Calculated properties

ordered GaP0.25As0.25Sb0.5 in P1, P1 order with 58% unlike pairs / SevenNet-l3i5 (machine-learned potential) / energy of formation: -0.23 eV/atom
Si3CGe2 in P3m1, -1.5% biaxial strain in the (10-10) plane / GGA-PBEsol / density of states within about 0.2 eV of the Fermi level: 0.147 states/eV per atom / mean in-plane stress, positive in tension: -3.118 GPa
GaIn5N6 in Pmm2, +1.5% biaxial strain in the (001) plane / GGA-PBE / volume: 15.5 Å³/atom
PbSiN2 in P3m1, -0.5% biaxial strain in the (0001) plane / PBE+D3(BJ) / lattice constant a: 3.103 Å / lattice constant c: 7.123 Å / density: 7.361 g/cm³ / mean distance to the nearest neighbour: 1.883 Å / shortest distance from Pb to its first shell of neighbours: 2.241 Å / longest distance from Pb to its first shell of neighbours: 2.241 Å
Al in Fm-3m / GGA-PBEsol / bulk modulus: 83 GPa; vs experiment: bulk modulus 75.9 GPa (single crystal, from literature single-crystal elastic constants)
FeNi in Pm-3m, on the lattice of NiZn / PW91 / net moment: 1.75 μB/atom; vs experiment: unstrained FeNi (alloy, Fm-3m): saturation moment per atom 1.64 μB (magnetic induction)
ordered Ta0.25Nb0.75N in Pmm2, +3% biaxial strain in the (001) plane / GGA-PBEsol / energy relative to the unstrained cell: 42.73 meV/atom / mean in-plane stress, positive in tension: 20.78 GPa
Hf2CO in R-3m / GGA-PBEsol (remark: doubtful: it includes the strain energy of another functional's geometry) / energy of formation: -1.88 eV/atom
ordered PbS0.5Se0.25Te0.25 in P2/m, -0.5% biaxial strain in the (001) plane / HSE / calculated band gap: 0.50 eV
ordered Hf0.5Zr0.5O2 in I41/a / r²SCAN (remark: doubtful: it includes the strain energy of another functional's geometry) / energy relative to the Pmmn structure: 2.49 meV/atom
Ba3ZrSn2O9 in P-3m1 / GGA-PBEsol / calculated smallest direct gap: 2.586 eV
WSnO5 in Pmn21 / GGA-PBE / calculated band gap: 0.91 eV
PbCl2 in P42/mnm / GGA-PBEsol / mean electron mass: 0.58 m_e
monoclinic ZrLi2O3 in C2/c, +3% biaxial strain in the (001) plane / RPBE (remark: doubtful) / hole mass (harmonic mean over directions): 1.579 m_e
Ca2OsCuO6 in Fm-3m / rVV10 / net moment: 0.27 μB/atom
Sn4Ge3C in P-43m, -1.2% uniaxial strain along [111] / GGA-PBEsol / volume: 24.7 Å³/atom